First-principles data

ScFe3Co4 [Im-3m], (310) surface | r²SCAN | surface energy 2.53 J/m²
Ti7Si4N13 [R-3m, #166] | r²SCAN | reflectance at 555 nm 14 % | contrast of the reflectance between polarisations at 555 nm 9 points
SrCaCo2N2 [Pmmm, #47], temperature: 300 | Boltzmann equation in r²SCAN (remark: without scattering by spins) | mean lattice thermal conductivity at 300 K by the Boltzmann equation in r2SCAN 29.81 W/(m K) | lattice thermal conductivity in r2SCAN at 300 K in the worst direction 10.05 W/(m K) | ratio of the lattice thermal conductivity in r2SCAN at 300 K in the best direction to that in the worst 6.7
bismuth telluride iodide [R-3m, #166], temperature: 600, bands: hse06, carriers: electrons, doping: 19 | AMSET without the carriers' screening of phonons (r²SCAN's bands fitted to HSE06's, with spin-orbit coupling) | Seebeck coefficient with 10¹⁹ electrons per cm³ at 600 K by AMSET -289 μV/K | peak power factor with electrons at 600 K by AMSET 5.4 μW/(cm K²) | peak power factor with electrons at 600 K by AMSET along the best axis 8.1 μW/(cm K²) | ratio of the best axis's peak power factor with electrons at 600 K by AMSET to the worst axis's at that doping 941.9 | peak figure of merit with electrons at 600 K for an assumed lattice 0.26
Mn3Si [Pm-3m] | r²SCAN | formation energy -0.23 eV per atom; vs lab value: Mn3Si (Fm-3m): formation enthalpy -25.6 kcal/mol (298 K)
manganese germanium nitride [I-42d, #122] | HSE | calculated least direct gap 3.15 eV | calculated band gap with spin-orbit coupling 2.66 eV; vs lab value: MnGeN2 (Pna21): band gap 2.5 eV (powder, diffuse reflectance)
ZrCoAs [F-43m, #216], carriers: holes | PBEsol, with the gap widened to HSE06's | electronic permittivity with the gap widened to HSE06's 15.6 | static permittivity with the gap widened to HSE06's 24.8
Sr3PbO4 [R3m, #160] | HSE06 with spin-orbit coupling where it matters, at 300 K | density-of-states mass of the holes in HSE06 0.63 mₑ
Ti6GaSbH2 [Pmmm] | a learned potential, on a structure that the potential relaxed and DFT didn't | volume by a learned potential, on a structure that it relaxed and DFT didn't 14.07 Å³ per atom | formation energy by a learned potential, on a structure that it relaxed and DFT didn't -0.396 eV per atom | energy above rivals by a learned potential, on a structure that it relaxed and DFT didn't 57 meV per atom
Sc3NbN4(100) [Pm-3m, #221] | GGA-PBEsol | surface energy 1.45 J/m²
MgAl3(0001) [P3m1, #156] | r²SCAN | surface energy 0.86 J/m²
Ca5Si2N6 [C2/m] | GGA-PBEsol | density 3.12 g/cm³ | energy above competing phases -23 meV/atom
Ti2C [P42/mnm], (110) surface | r²SCAN | surface energy 2.61 J/m²
WMnB2 [Amm2, #38] | r²SCAN | largest atomic moment 2.60 μB | magnetisation 0.00 T | size of the spin polarisation at Fermi level 0.00 % | lead of parallel spins over the best other order -53 meV per magnetic atom
Be2B3C2N7 [Cm, #8] | rev-vdW-DF2 | volume 9.0 Å³ per atom
Sc2RuAl(311) [Fm-3m, #225] | r²SCAN | surface energy 1.65 J/m²
TlLuTe2 [R-3m] | HSE | calculated least direct gap 2.06 eV | calculated band gap with spin-orbit coupling 0.82 eV
MgSnP2 [P41212, #92] | r²SCAN | bulk modulus 56 GPa
lithium metavanadate(001) [C2/c, #15] | r²SCAN (remark: perhaps lowered by a distortion) | surface energy 0.60 J/m²
MgZn2-type ZrRu2(10-11) | r²SCAN | work function 3.70 eV
Zr2H3S2 [R3m, #160], spin-orbit: if heavy | anisotropic Eliashberg theory in r²SCAN | superconducting temperature by anisotropic Eliashberg theory in r2SCAN, with any correction for spin-orbit coupling 29.9 K
ordered Mg0.25Zn0.75Se [P-43m, #215] | r²SCAN | volume 23.6 Å³ per atom
BaHfTe3 [Pnma, #62] | r²SCAN+rVV10 | formation energy -1.39 eV per atom
ordered Sc0.25Al0.75N [Amm2, #38] | r²SCAN | formation energy -1.57 eV per atom
CaPt3O6 [C2/m, #12] | Boltzmann equation in r²SCAN | share of the lattice thermal conductivity that is tunnelling between modes at 300 K by the Boltzmann equation in r2SCAN 0.83 % | ratio of the best direction's lattice thermal conductivity to the worst's at 300 K by the Boltzmann equation in r2SCAN 4.41 | lattice thermal conductivity in its worst direction at 300 K by the Boltzmann equation in r2SCAN 6.26 W/(m K) | mean width of the phonons, as a share of their frequency, at 300 K by the Boltzmann equation in r2SCAN 0.83 % | mean lattice thermal conductivity at 300 K by the Boltzmann equation in r2SCAN 18.99 W/(m K)
CuMg5O6 [C2/m, #12] | Boltzmann equation in the hybrid HSE06 (remark: without scattering by spins) | ratio of the best direction's lattice thermal conductivity to the worst's at 300 K by the Boltzmann equation in HSE06 1.21 | lattice thermal conductivity in its worst direction at 300 K by the Boltzmann equation in HSE06 12.12 W/(m K) | mean lattice thermal conductivity at 300 K by the Boltzmann equation in HSE06 13.78 W/(m K) | mean lattice thermal conductivity in HSE06 at 300 K in grains of 20 nm 5.6 W/(m K)
NaMgGeTe3 [P-31m, #162] | HSE | calculated band gap 2.00 eV
YTaB4(10-13) [P6/mmm, #191] | r²SCAN | surface energy 2.69 J/m²
rhombohedral germanium monoselenide | r²SCAN+rVV10 | density 5.49 g/cm³ | energy above competing phases 54 meV/atom | cohesive energy 3.57 eV/atom; vs lab value: GeSe (Pnma): density 5.6 g/cm³, cohesive energy 642 kJ/mol, or 3.33 eV per atom (heats of formation)
Ta4CN4 [I4/m] | r²SCAN | magnetic moment 0.00 μB per atom
B1 magnesium telluride, temperature: 900, bands: hse06, carriers: electrons, doping: 19 | AMSET without the carriers' screening of phonons (r²SCAN's bands fitted to HSE06's, with spin-orbit coupling) | Seebeck coefficient with 10¹⁹ electrons per cm³ at 900 K by AMSET -346 μV/K | peak power factor with electrons at 900 K by AMSET 12.4 μW/(cm K²) | peak power factor with electrons at 900 K by AMSET along the best axis 12.4 μW/(cm K²) | ratio of the best axis's peak power factor with electrons at 900 K by AMSET to the worst axis's at that doping 1.0 | peak figure of merit with electrons at 900 K for an assumed lattice 0.67
ytterbium(II) oxide [Fm-3m, #225] | r²SCAN | calculated band gap 0.00 eV; vs lab value: YbO (Fm-3m): band gap 0.25 eV (film, optical absorption)